HSE06 gives Ag2InIrO4 [P-31m] a volume of 14 Å³ per atom.
PBEsol gives Ba6NiIn2 [P-62m] a volume of 39 Å³ per atom.
optB86b-vdW gives HfBeSn [P-6m2] a volume of 17 Å³ per atom.
r2SCAN+rVV10 predicts that In2Ge2O6F [Fd-3m] has a volume of 11 Å³ per atom.
r2SCAN gives Ag2Hg2AsI3 [P-4m2] a volume of 35 Å³ per atom.
As measured, TiO2 (P42/mnm) has a volume of 10.39 Å³/atom (300 K, diffraction). r2SCAN predicts that TiO2 [Pbcn] has a volume of 10 Å³ per atom.
r2SCAN predicts that La4Ir6O19 [I23] (without spin polarization) has a volume of 13 Å³ per atom.
r2SCAN+rVV10 predicts that Rb2(SeH)I [R3m] has a volume of 36 Å³ per atom.